Simulation summary

With r2SCAN, we obtain for La<sub>2</sub>Co<sub>3</sub>O<sub>9</sub> (lanthanum cobalt oxide) (P-3m1) a shear elastic modulus of 71 GPa and a modulus of elasticity of 187 GPa.
With PBE, we obtain for Be<sub>5</sub>O<sub>2</sub>N<sub>2</sub> (P-4m2) a magnetic moment of 0.00 μB/atom.
Calculations on Sr<sub>3</sub>NiRhO<sub>6</sub> (strontium nickel rhodium oxide) (R-3c) with r2SCAN+U yield a largest atomic magnetic moment of 1.66 μ_B, a saturation magnetization of 0.08 T, an absolute DOS spin polarization at E<sub>F</sub> of 100 % and an E(lowest non-FM order) − E(FM) of -38 meV per magnetic atom.
In the lab, Co0.75Mn0.25 (alloy, Fm-3m) shows a saturation moment per atom of 0.5 μB (magnetisation). With r2SCAN, we obtain for intermetallic MnCo<sub>3</sub> (Pm-3m) a magnetic moment of 2.25 μB/atom.
With PBE, we obtain for BaCeN<sub>2</sub> (barium cerium nitride) (R-3m) a magnetic moment of 0.00 μB/atom.
Calculations on Tl<sub>2</sub>TeSe<sub>4</sub> (Pmn2<sub>1</sub>) with a learned potential, Reuss's bound at 300 K, on a structure that the potential relaxed and DFT didn't yield a Reuss-averaged bulk modulus B<sub>R</sub> at 300 K (ML potential) of 22.2 GPa.
Calculations on intermetallic Ti<sub>2</sub>MoCu<sub>2</sub> (I4/mmm) with r2SCAN yield a mean atomic volume of 14.3 A^3/atom.
Calculations on Cs2Au3As2 (P-3m1) with HSE06 yield a calculated band-gap energy of 1.22 eV.